{"compound": "Mg₃ZnO₄", "space_group": "C2/m, No. 12", "method": "r2SCANh", "theoretical direct gap Eg^dir [eV]": 5.55, "mass per unit volume [g/cm³]": 4.51}
{"compound": "Co₃NiBeB₃", "space_group": "Pm, No. 6", "method": "DFT-PBEsol", "formation energy per atom [eV/atom]": -0.41}
{"compound": "Cs2KTlBr6", "space_group": "Fm-3m", "method": "r2SCAN+rVV10", "mass per unit volume [g/cm³]": 4.26, "formation energy ΔEcp relative to the most competing phases [meV/atom]": 34, "E_coh [eV/atom]": 2.85}
{"compound": "AlB2-type uranium diboride", "method": "DFT-r2SCAN", "rigidity modulus [GPa]": 213.7, "elastic modulus [GPa]": 476, "lab value": "shear modulus = 145.5 GPa (polycrystal, resonant ultrasound), Young's modulus = 316.3 GPa (polycrystal, resonant ultrasound)"}